Experimentally, unstrained Fe3Si (Fm-3m) has a volume of 11.34 Å³/atom (diffraction). Within PET-OMat-S (machine-learned potential), gupeiite (Fe3Si) (-1.2% strain applied along the [001] axis) is found to have a volume of 10.8 Å³/atom.

As measured, unstrained AgGaS2 (I-42d) has a volume of 21.15 Å³/atom (diffraction). tetragonal AgGaS2 ((100)-plane biaxial strain: +2.4%) was studied in PET-MAD-S 1.6+D3(BJ) (machine-learned potential), where its volume equals 21.4 Å³/atom.

Within PET-OMat-S (machine-learned potential), RhCoAl2 intermetallic (P4/mmm) (P4/mmm ordered phase, 67% dissimilar pairs) is found to have a shear modulus (Hill average) of 89.45 GPa, a Young's modulus (Hill average) of 230.2 GPa, a highest zone-centre vibration of the computed cell of 424.1 cm⁻¹, an energy relative to the Fm-3m order of -0.681 meV/atom, a Poisson's ratio (Hill average) of 0.287 and a longitudinal speed of sound in a polycrystal of 6.496 km/s.

Mg3Cd3S4Se2 (P3m1) was studied in HSE06, where its energy of formation equals -1.11 eV/atom.

Ag4SiGeS6 (P1) (+1% strain applied along the [100] axis) was studied in MACE-MPA-0 (machine-learned potential), where its volume equals 22.4 Å³/atom.

Within r2SCAN, BaRhTeO6 (P312) is found to have a lattice constant a of 5.235 Å, a lattice constant c of 5.804 Å, a density of 5.592 g/cm³ and a mean distance to the nearest neighbour of 2.031 Å.

the sodium iridium fluoride Na2IrF6 (P-31m) (P = 5 GPa) was studied in r2SCAN, where its change in volume equals -7.755 %.

Within r2SCAN+D3(BJ), Ca2USb2O10 (C2/m) (remark: doubtful) is found to have a hole mass (harmonic mean over directions) of 2.322 m_e.

the chromium manganese arsenide CrMnAs (P4/nmm) was studied in PBEsol (remark: doubtful), where its lattice constant a equals 3.581 Å, its lattice constant c equals 6.095 Å, its density equals 7.728 g/cm³ and its mean distance to the nearest neighbour equals 2.469 Å.

In experiments on Ag (Fm-3m), the volume is 17.05 Å³/atom (293 K, diffraction). Ag (R-3m) was studied in HSE06, where its volume equals 17.7 Å³/atom.

Experiment gives TaNO (C2/m) an optical gap of 2.15 eV (roughly, at an unstated temperature). γ-TaNO was studied in r2SCAN, where its calculated band gap equals 2.61 eV.

Y3Ag4Al2 intermetallic (C2/m) was studied in r2SCAN+SOC, where its energy of formation equals -0.39 eV/atom.

SrPt2Zn3 intermetallic (Cmcm) was studied in vdW-DF-C09, where its density of states within about 0.4 eV of the Fermi level equals 0.382 states/eV per atom.

Within SCAN, YAP (YAlO3) ((001)-plane biaxial strain: -0.5%) is found to have a calculated smallest direct gap of 6.327 eV.

Within PBEsol, Sc2CrPd9 intermetallic (P4/mmm) is found to have a net moment of 0.18 μB/atom.

C4H6N4O4 (R-3) (P = 6 GPa) was studied in r2SCAN+D3(BJ), where its change in volume equals -15.55 %.

Li2BaSiO4 (I-42m) was studied in r2SCAN (remark: doubtful), where its hole mass (harmonic mean over directions) equals 1.247 m_e.

Ti3VSe8 (P-3m1) was studied in rev-vdW-DF2, where its energy of formation equals -1.04 eV/atom.

Ti4FeAu3 (P4/mmm) (+1.5% biaxial strain in the (110) plane) was studied in EAM (force field), where its volume equals 17.1 Å³/atom.

Within r2SCAN, HfZrTi2Nb4Ge4 (Amm2) (P = 4 GPa) is found to have a density of states within about 0.4 eV of the Fermi level of 0.509 states/eV per atom.

Within rVV10, C4H12I6O4Ta2 (P-1) is found to have a lowest optical phonon at the zone centre (negative if imaginary) of 23.10 cm⁻¹.

the tungsten aluminum sulfide WAlS4 (Cmmm) was studied in LDA (remark: doubtful: it includes the strain energy of another functional's geometry), where its energy of formation equals -0.72 eV/atom.

Within rVV10, NbPt3S3Se5 (P3m1) is found to have a density of 7.556 g/cm³, a mean distance to the nearest neighbour of 2.528 Å, a lattice constant a of 3.675 Å, a lattice constant c of 21.97 Å and a mean distance from the Nb site to its 6 nearest neighbours of 2.667 Å.

Pb3Zn2Sn3S8 (Cm) (on the lattice of Pb3Cd2Sn3S8) was studied in PBEsol, where its mean electron mass equals 0.27 m_e.